We ran PET-OMat-S (machine-learned potential) on CuSc6TeSe in P-62c, no. 190 and found that its volume per atom is 21.1 Å³ per atom. We ran DFT-HSE06 on Ir3Ag2Co2 in Cm, no. 8 ((001) in-plane biaxial strain of -1.6%) (remark: doubtful: the cell isn't fully relaxed) and found that its volume per atom is 14.6 Å³ per atom. When Nb10Mo in C2/m is calculated with GFN1-xTB (tight binding), the volume per atom is 18.7 Å³ per atom. When Ti2CoCuAl4 in R-3m is calculated with DFT-r2SCAN, the volume per atom is 14.0 Å³ per atom. When ZnSiO3 (zinc metasilicate) in Pnma, no. 62 is calculated with SevenNet-l3i5+D3(BJ) (machine-learned potential), the volume per atom is 8.4 Å³ per atom. As measured, ZnSiO3 (C2/c) has a volume of 11.05 Å³/atom (diffraction). When CdHg3S4 in R3m is calculated with PET-OMAD-S+D3(BJ) (machine-learned potential), the volume per atom is 24.4 Å³ per atom. We ran MS-PBEl on MgSn4PbSe6 in P2/m, no. 10 and found that its volume per atom is 26.9 Å³ per atom. When Mo13Nb3 in Amm2, no. 38 ((001) in-plane biaxial strain of -0.8%) is calculated with CHGNet 0.3.0 (machine-learned potential), the volume per atom is 16.2 Å³ per atom.